formula  symmetry  system  method  remark  result  experiment
Cu2Al  Immm  -  OFR2  -  density of states within about 0.2 eV of the Fermi level 0.239 states/eV per atom; mean Fermi velocity 10.35 10⁵ m/s  -
CaNa2Se2  P-3m1  -  PBEsol  -  energy of formation -1.39 eV/atom  -
Mg2MoInO6  R3  +1% biaxial strain in the (0001) plane  r2SCAN  -  lattice constant a 5.273 Å; lattice constant c 13.97 Å; density 5.264 g/cm³; mean distance to the nearest neighbour 1.998 Å; shortest distance from Mg to its first shell of neighbours 2.019 Å; longest distance from Mg to its first shell of neighbours 2.210 Å  -
ScPbSe3  Cmc21  -  r2SCAN+rVV10  -  density 6.045 g/cm³; mean distance to the nearest neighbour 2.716 Å; lattice constant a 3.979 Å; lattice constant b 19.37 Å; lattice constant c 6.970 Å; mean distance from the Pb site to its 3 nearest neighbours 2.767 Å  -
Sn2HfGeO6  R3  -  r2SCAN+rVV10  -  energy of formation -2.26 eV/atom  -
PbZnS2  I-42d  -  HSE06  doubtful: it relaxed to a cell whose proportions differ from the given one's by over 8%  calculated smallest direct gap 2.295 eV; hole mass (harmonic mean over directions) 0.752 m_e  -
Ba2Ca2PBiS  I4mm  -  SOGGA  doubtful: the gap is so narrow that the bands may be inverted  mean electron mass 0.13 m_e  -
RhNi4  I4/mmm  -  PBEsol  -  net moment 0.65 μB/atom  -
MnGeCl4  C2/m  -  LDA  -  net moment 0.83 μB/atom  -
Au2GaSn2  Cmc21  +2.4% uniaxial strain along [010]  LDA  -  calculated band gap 0.00 eV  -
Zr5Ru4In  P4/mmm  -1.2% uniaxial strain along [100]  HSE06  -  calculated band gap 0.00 eV  -
Pd3InSn2  P6/mmm  -  PBEsol  -  bulk modulus 120 GPa  -
SrTiIrAl  F-43m  -  r2SCAN  -  mean electron mass 0.37 m_e  -
HfMo2Se4Te2  Cm  -  rVV10  -  energy of formation -0.55 eV/atom  -
Rb2SrSn2S4  C2/m  -1% biaxial strain in the (001) plane  r2SCAN  -  energy relative to the unstrained cell 1.147 meV/atom; mean in-plane stress, positive in tension -0.571 GPa  -
NiSnBi  R-3m  -  rVV10  -  bulk modulus 54 GPa  -
LuSbO4  I41/amd  on the lattice of LuVO4  DD-PBE0  -  calculated band gap 5.12 eV  -
Ca4NiPd3Zn2  C2  -  PET-OMat-S (machine-learned potential)  -  energy of formation -0.58 eV/atom  -
V3ZrS8  R-3m  -  rev-vdW-DF2  -  energy of formation -1.12 eV/atom  -
MgY2GaO  P4/mmm  -  LDA  -  density of states within about 0.2 eV of the Fermi level 0.602 states/eV per atom  -
WNi8  I4/mmm  -  PBEsol  -  volume 10.9 Å³/atom  -
Ge6SSeTe4  P-3m1  -  LDA  doubtful  hole mass (harmonic mean over directions) 0.029 m_e  -
cubic K3ScF6  -  -  r2SCAN  -  volume 17.9 Å³/atom  -
In3GaNAs3  R3m  at 2 GPa  r2SCAN  -  calculated band gap 0.00 eV  -
HfTiGe2O8  Imm2  +1.5% biaxial strain in the (001) plane  HSE12s  -  calculated smallest direct gap 3.839 eV  -
Cd2Zn2SSe3  R3m  -  PBEsol  -  energy of formation -0.59 eV/atom  -
RuPd3Ir2Si3  Imm2  -  PBEsol  -  energy of formation -0.53 eV/atom  -
SiBr4 (silicon tetrabromide)  I-43m  at 0.5 GPa  revM06  -  calculated smallest direct gap 7.237 eV  -
Cs2PtI6 (cesium platinum iodide)  Fm-3m  -  WC  -  calculated band gap 0.52 eV  band gap = 1.3 eV (powder, experimental gap)
Ru6Al4SiGe  C2/m  -  WC  -  density of states within about 0.4 eV of the Fermi level 0.569 states/eV per atom  -
ScNbO4 (scandium niobate)  P-4m2  -  MS2  doubtful: it includes the strain energy of another functional's geometry  energy of formation -3.15 eV/atom  -
Y2NiZn  P4/mmm  -  r2SCAN  -  bulk modulus 75 GPa  -